Within HSE06+D3, defect chalcopyrite ZnGa2Se4 [I-4] is found to have a volume per atom of 23.1 Å^3/atom.
Within HSE06+D3, L12 PtFe3 is found to have a unit cell dimension a of 3.734 angstrom. Experiment gives it a = 3.73 Å (L1_2 cubic).
Within B3LYP, CsInCl3 [I4/m] is found to have a calculated E_g^dir of 3.82 eV. In experiments on it, the optical gap is 3.0 eV (charge-ordered distorted double perovskite, 300 K, optical absorbance).
Within SCAN, yttrium monoaluminate perovskite is found to have a c33 of 395 GPa, a c44 of 150 GPa and a c66 of 172 GPa.
Within r2SCAN+rVV10, CdCs2Ge3S8 [No. 19] is found to have a volume per atom of 27.9 Å^3/atom. In the lab, it shows a volume of 28.32 Å³/atom (293 K, diffraction).
Nb2Rb3AsSe11 [No. 9] was studied in HSE06+D3, where its unit cell dimension a equals 14.802 angstrom, its lattice constant b equals 12.898 angstrom, its lattice constant c equals 9.840 angstrom and its unit cell parameter beta equals 100.00 degrees.
Within PBEsol, Ba2In2Se5 [Pbca] is found to have a ΔE_f of -1.26 eV atom⁻¹.
Within HSE06, Ga3CuK2Se6 [No. 15] (on the r2SCAN+rVV10 structure) is found to have a calculated energy band gap of 2.41 eV.
Within r2SCAN0, forsterite (Mg2SiO4) [Pnma] is found to have a volume per atom of 10.1 Å^3/atom. In the lab, Mg2SiO4 (Pnma) shows a volume of 10.34 Å³/atom (diffraction).
A15 niobium stannide was studied in r2SCAN, at 300 K with vibrations, where its volume per atom equals 18.8 Å^3/atom. Experimentally, it has a volume of 18.33 Å³/atom (diffraction).
Cs2SO4 (caesium sulphate) [No. 62] was studied in HSE06, where its unit cell dimension a equals 8.372 angstrom, its lattice constant b equals 6.291 angstrom and its lattice constant c equals 11.064 angstrom. When it is measured, a = 6.26 Å (oP28, on the paper's own axes).
GaGd4SbS9 [No. 41] was studied in HSE06+D3, where its ΔE_f equals -1.82 eV atom⁻¹.